AgCdScSe₃ (Cm, #8) was studied in PET-OMat-S (machine-learned potential), where its formation energy from the elements equals -0.85 eV/atom. Within MACE-MPA-0 (machine-learned potential), cubic perovskite SrSiO₃ is found to have a volume of 10.1 Å3/atom. In experiments on SrSiO3 (C2/c), the volume is 14.92 Å³/atom (293 K, diffraction). CdAs₂ (I4₁22, #98) (biaxially strained by -4.5% in the (110) plane, cell otherwise fixed) was studied in DFT-PBEsol, where its calculated smallest direct gap equals 0.983 eV. Ga₄Al₂N₄SbP (Cm, #8) (-1.5% biaxial strain parallel to (100)) was studied in DFT-HSE06, where its calculated energy band gap equals 0.00 eV. Sn₂TaNbO₇ (Cm, #8) was studied in DD-RSH-CAM, where its calculated smallest direct gap equals 3.229 eV. Within DFT-HSE06, LaAuGa₂ (R3̄m, #166) is found to have a volume of 22.3 Å3/atom. ZnRh₂Ga (Fm3̄m, #225) was studied in DFT-PBEsol, where its volume equals 13.2 Å3/atom. Bi₂SiO₅ (Cmc2₁, #36) (-3% [100] uniaxial strain) was studied in DD-r2SCANH, where its calculated energy band gap equals 4.60 eV. Within Stillinger-Weber (force field), ordered CdS₀.₂Te₀.₈ (I4̄, #82) (strained +3.38% in shear between [001] and [110]) is found to have an E_strained − E_unstrained of 3.022 meV atom⁻¹ and a shear stress of 0.893 GPa. stannite Cu₂HgGeS₄ (I4̄2m, #121) was studied in DFT-PBEsol, where its formation energy from the elements equals -0.34 eV/atom. Within DFT-PBEsol, Ag3TaSSe3 (R3m) is found to have a directional harmonic mean hole mass ⟨1/mh*⟩⁻¹ of 0.621 m0, a GH of 12.60 GPa, a polycrystalline Young's modulus (Hill) of 32.60 GPa, a stiffness matrix element C11 of 40.85 GPa and a stiffness matrix element C12 of 15.43 GPa. PbGe₂Te₃ (Cm, #8) was studied in DFT-PBEsol (remark: doubtful), where its average ε∞ equals 42.99 and its direction-averaged n(0) equals 6.557. SrGa2B2O7 (R32) was studied in DFT-r2SCAN, where its average electron effective mass equals 0.55 m0. Within DFT-PBEsol, TiV₂Ir (P4₂/mmc, #131) is found to have a stiffness matrix element C33 of 372.6 GPa, a stiffness matrix element C44 of 91.21 GPa, a νH of 0.305, a longitudinal sound speed in the polycrystalline material of 6.002 km/s, a transverse acoustic velocity vT in polycrystalline form of 3.182 km/s and a θD from elastic constants of 441.2 K. ordered PtSe₁.₅Te₀.₅ (P3m1, #156) (P = 2 GPa) was studied in optPBE-vdW, where its frequency of the lowest Γ-point optical mode (negative values denote imaginary frequencies) equals 38.59 cm^-1. KMgAgTe₂ (I4̄m2, #119) was studied in DFT-r2SCAN, where its crystal density equals 4.556 g/cc, its mean nearest-neighbor separation equals 3.044 angstrom, its a equals 4.499 angstrom, its c equals 15.36 angstrom and its average K-site bond length (8 nearest neighbors) equals 3.802 angstrom. Within DFT (LDA), InAl₂NP₂ (Imm2, #44) is found to have a formation energy from the elements of -0.61 eV/atom. Within WC, AlGaF6 (R-3) is found to have a frequency of the lowest Γ-point optical mode (negative values denote imaginary frequencies) of 130.5 cm^-1. Within DFT-HSE06, delafossite YCuO2 (R-3m) (+2% biaxial strain in the (11-20) plane, other dimensions held) is found to have a calculated energy band gap of 3.91 eV. As measured, unstrained YCuO2 (phase not stated) has an optical gap of 3.5 eV. Within DFT-HSE06, Cd₂Zn₅Te₇ (R3m, #160) is found to have a calculated energy band gap of 1.81 eV. Within r2SCAN+rVV10, Zr3SSeTe4 (P3m1) (-2% biaxial strain in the (0001) plane) is found to have a mean density of states in a window of roughly ±0.2 eV centred on EF of 0.204 states/eV per atom, an E_strained − E_unstrained of 6.644 meV atom⁻¹ and an average in-plane stress (σxx + σyy)/2 (tensile > 0) of -1.974 GPa. AlAuOSe (Cmme, #67) was studied in DFT-PBEsol, where its calculated energy band gap equals 0.00 eV. IrCuIn₄ (P4/mmm, #123) was studied in DFT-HSE06, where its volume equals 21.2 Å3/atom. Mg₄AuIn (I422, #97) was studied in DFT-HSE06, where its frequency of the lowest Γ-point optical mode (negative values denote imaginary frequencies) equals 69.32 cm^-1. Ni₄AgSb (C2/m, #12) was studied in r2SCAN+rVV10, where its volume equals 12.9 Å3/atom. Within rMS-RPBEl, InBP₂ (R3m, #160) (remark: doubtful: it includes the strain energy of another functional's geometry) is found to have a formation energy from the elements of 0.16 eV/atom. IrAl₂ (Fm3̄m, #225) was studied in DFT-HSE06, where its mean density of states in a window of roughly ±0.2 eV centred on EF equals 0.355 states/eV per atom and its average Fermi velocity equals 10.15 10⁵ m/s. Within DFT-r2SCAN, LaPdGaSn (R3m, #160) (with the lattice vectors of LaPdGaAl) is found to have a mean density of states in a window of roughly ±0.2 eV centred on EF of 0.461 states/eV per atom, an average Fermi velocity of 5.598 10⁵ m/s, a Drude plasma energy ħω_p averaged over directions of 4.430 eV, a Drude ħω_p (ab-plane component) of 4.802 eV, a c-axis unscreened plasma energy of 3.573 eV and an orientationally averaged ρλ figure of merit of 15.35 10⁻¹⁶ Ω m². Within DFT-HSE06, Ca₃Te₂Se (Immm, #71) is found to have a frequency of the lowest Γ-point optical mode (negative values denote imaginary frequencies) of 76.39 cm^-1. Ta₈MnMo (P1̄, #2) was studied in DFT-r2SCAN, where its average distance d_avg from Mn to the 8 nearest atoms equals 2.714 angstrom. Within rSCAN, Cu₅ZnAl₂ (Cmmm, #65) is found to have a mean density of states in a window of roughly ±0.2 eV centred on EF of 0.199 states/eV per atom. Within DFT-PBEsol, AgSn₂ (Fm3̄m, #225) (biaxially strained by +1.6% in the (111) plane, cell otherwise fixed) (remark: doubtful) is found to have a mean density of states in a window of roughly ±0.2 eV centred on EF of 0.542 states/eV per atom and an average Fermi velocity of 10.16 10⁵ m/s.